DFT results

Crystal; Symmetry; Case; measured; Functional; Result
Hf2Nd2O7; Fd-3m; -; -; GGA-PBE; magnetic moment 0.5 μB/atom
MoNbSe8W2; Pmm2; ε_biax = -2.25% in the (010) plane; -; GFN1-xTB (tight binding); "density of states within about 0.4 eV of the Fermi level 0.317 states/eV per atom; energy relative to the unstrained cell 10.22 meV/atom; mean in-plane stress, positive in tension -4.029 GPa"
cubic perovskite CdCsF3; -; -; -; GW (G0W0 from PBE); calculated band gap 5.9 eV
GdGa2AlO6; R3; -; -; GGA-PBEsol; electron effective mass 0.33 m_e
InN3ScY; P3m1; -; -; B3LYP; calculated band gap 2.7 eV
Cr2KLaO6; P4/mmm; at a pressure of 2 GPa; -; HSE; largest spin moment on one atom 1.758 μB
S7SeSn3V; P3m1; -; -; HSE03; magnetic moment 0.1 μB/atom
face-centered cubic Ti; -; -; Ti (P63/mmc): volume = 17.66 Å³/atom (diffraction); PET-OMat-S (machine-learned potential); volume 17 Å³/atom
WZrSSe3; P3m1; -; -; PBE+D3(BJ); volume 21 Å³/atom
stishovite (O2Si); P4_2/mnm; -; density = 4.29 g/cm³ (stishovite, from X-ray cell), a = 4.179, c = 2.665 Å (stishovite, 298 K, X-ray diffraction); GGA-PBEsol; "density 4.230 g/cm³; mean distance to the nearest neighbour 1.766 Å; lattice constant a 4.196 Å; lattice constant c 2.679 Å; mean distance from the Si site to its 6 nearest neighbours 1.783 Å"
Cs2Se; -; free-standing 2D crystal; -; LDA; electron affinity 1.2 eV
MnSe2Zn; C2/m; ε_biax = +2% in the (001) plane; -; PET-OMat-S (machine-learned potential); "energy relative to the unstrained cell 5.537 meV/atom; mean in-plane stress, positive in tension 2.149 GPa"